[MACE-MPA-0 (machine-learned potential)] tetragonal scandium copper sulfide ScCuS2 (space group No. 113): V/N = 18 Å³/atom [experimental value: ScCuS2 (P3m1): volume = 18.40 Å³/atom (diffraction)]
[r2SCAN] hexagonal magnesium copper arsenide MgCuAs (space group No. 194): V/N = 17 Å³/atom [experimental value: MgCuAs (P4/nmm): volume = 16.31 Å³/atom (diffraction)]
[MACE-MPA-0 (machine-learned potential)] tetragonal CoPt7 intermetallic (space group No. 139): V/N = 15 Å³/atom
[r2SCAN] rhombohedral Zn4CdS2Te3 (space group No. 160), (10-10) in-plane biaxial strain of +1.6%: V/N = 27 Å³/atom
[HSE03] Pb2SiGe3 (space group P3m1): V/N = 28 Å³/atom
[r2SCAN] trigonal Al3In3NP5 (space group No. 156), +1% [1-100] uniaxial strain: V/N = 21 Å³/atom
[rMS-RPBEl] TaAu (space group Pm-3m), 1 + 1 superlattice: V/N = 18 Å³/atom
[PET-OMat-S (machine-learned potential)] α-PtTi: V/N = 16 Å³/atom [experimental value: PtTi (Pm-3m): volume = 16.26 Å³/atom (diffraction)]
[MACE-MPA-0 (machine-learned potential)] monoclinic ordered Hf0.25Ti0.75O2 (space group No. 6) (remark: doubtful): V/N = 18 Å³/atom
[optB86b-vdW] cubic Co3Ga intermetallic (space group No. 225) (remark: doubtful): V/N = 11 Å³/atom
[PET-OMAD-S (machine-learned potential)] rhombohedral In2Al3As4Bi (space group No. 160): V/N = 27 Å³/atom
[PET-MAD-S 1.6 (machine-learned potential)] orthorhombic hafnium tin oxide HfSnO4 (space group No. 65), (100) in-plane biaxial strain of -1.5%: V/N = 12 Å³/atom